[GGA-PBEsol] HfGeO4 [Fmmm]: formation energy = -2.46 eV atom⁻¹
[GGA-PBEsol] B2 AuMg [Pm-3m], (110) surface, 13.8 Å film: work function Φ = 4.19 eV
[GGA-PBE] HfSnS4(100) surface [P21], 18.6 Å thin film: ionization potential = 6.46 eV
[LDA] ordered GaAs0.2Sb0.8(010) surface [Cm], 8.5 Å thin film: electron affinity (EA) = 4.04 eV
[PET-MAD-S 1.6 (machine-learned potential)] NbSiAs [P4/nmm]: atomic volume = 16.2 A^3/atom [lab value: volume 16.04 Å³/atom (diffraction)]
[GGA-PBE] IrPtSi2 [P21/m], (001) surface, 12.2 Å film: DOS near EF (about ±0.2 eV) = 0.305 states/eV per atom
[GGA-PBE] YSc4Al2N7 [Cm] (remark: doubtful: it includes the strain energy of another functional's geometry): formation energy = -1.58 eV atom⁻¹
[GGA-PBEsol] BeNi, (110) film, about 11 Å thick: computed band gap = 0.00 eV
[GGA-PBEsol] RbLi2H3 [P-3m1], Cd substituting for Li, 1 in 8 (remark: doubtful: it includes the strain energy of another functional's geometry): ΔE_sub = 1.83 eV
[PBE+D3(BJ)] Ta2Br5Cl3 [Cm] (remark: doubtful): ⟨ε∞⟩ = 4.816
[LDA] TiBr3 [R-3]: DOS near EF (about ±0.2 eV) = 0.731 states/eV per atom, spin polarization P close to the Fermi level = 96.79 %, largest local spin magnetic moment μ_spin = 0.851 μB
[PBE+D3] orthorhombic MgSiN2(100) surface [Pna21], 13.2 Å thin film: electron affinity (EA) = 2.28 eV
[GGA-PBEsol] WMo6(110) surface [C2/m], 8.6 Å thin film: γ_surf = 3.37 J/m^2
[SevenNet-0 (machine-learned potential)] NaBiO2 [P21/m]: formation energy = -1.30 eV atom⁻¹
[r2SCAN+rVV10] PbCdTe2 [R-3m], (11-20) surface, 6.7 Å film: ionization potential = 4.79 eV
[EAM (force field)] MgAg [R-3m] (remark: doubtful: it relaxed to a cell whose proportions differ from the given one's by over 8%): min. optical phonon freq. at Γ (imag. as negative) = 91.78 cm⁻¹
[LDA] PtPdSi2 [Pmc21]: bulk elastic modulus = 192 GPa
[PET-MAD-S 1.6 (machine-learned potential)] orthorhombic PtSi, V_{Si}⁰ center, 32-atom cell, Si-rich growth conditions: energy of formation = 0.90 eV
[PBE+D3(BJ)] SrPbBr2I2 [C2/m]: a = 13.69 Å, unit-cell parameter b = 4.569 Å, lattice parameter c = 7.924 Å, density ρ = 4.804 g/cm3, avg. NN distance rNN = 3.119 Å, angle β between the conventional lattice vectors a and c = 98.79 °
[GGA-PBE] Pb3STe2(100) surface [I4/mmm], 8.9 Å thin film: electron affinity (EA) = 3.95 eV
[LDA] Ta2Nb3TiC6 [Pm], Cl_{C} center (next to 1 Nb, 4 Ta and 1 Ti), dopant: Cl, 8.33%: DOS near EF (about ±0.4 eV) = 0.326 states/eV per atom
[GGA-PBE] L12 Fe3Ni [Pm-3m] (remark: doubtful: it includes the strain energy of another functional's geometry): formation energy = 0.10 eV atom⁻¹
[PET-OMat-S+D3(BJ) (machine-learned potential)] Cd4TeSe3 [P-43m]: atomic volume = 30.1 A^3/atom
[HSE] ordered Zn0.5Hg0.5Te(11-20) surface [R3m], 11.3 Å thin film: electron affinity (EA) = 4.00 eV
[vdW-DF-C09] fcc Pd(110) surface, 5.5 Å thin film (remark: doubtful: it includes the strain energy of another functional's geometry): γ_surf = 2.35 J/m^2 [lab value: Pd (fcc, Fm-3m): mean surface energy 2.1 J/m²]
[GGA-PBE] CuTi2S4 [I41/amd], In_{Cu} center, on 1 of 4 sublattice sites (remark: doubtful: it includes the strain energy of another functional's geometry): ΔE_sub = 0.53 eV
[GGA-PBE] double perovskite MgLa2TiO6(010) surface, 5.6 Å thin film: ionization potential = 5.19 eV
[LDA] ZrSn2S6 [C2/m], freestanding sheet, 1L: hole effective mass mh* harmonically averaged over directions = 0.313 m₀
[LDA] SbGaSe2Te [C2/m], freestanding sheet, thickness of 2 layers: electron affinity (EA) = 4.87 eV
[GGA-PBEsol] TaGe2(001) surface [Fddd], 11.1 Å thin film: γ_surf = 1.74 J/m^2
[GGA-PBE] HfNb3S8 [P-3m1], freestanding sheet, 1L: DOS near EF (about ±0.2 eV) = 0.419 states/eV per atom
[GGA-PBEsol] ordered Ge0.25Si0.75O2 [Pmmm], V_{Si}⁰ center (site 3 of 3), supercell of 36 atoms: average outward relaxation of the first-neighbor shell around the defect = 0.138 Å, largest displacement magnitude among host-lattice atoms = 0.164 Å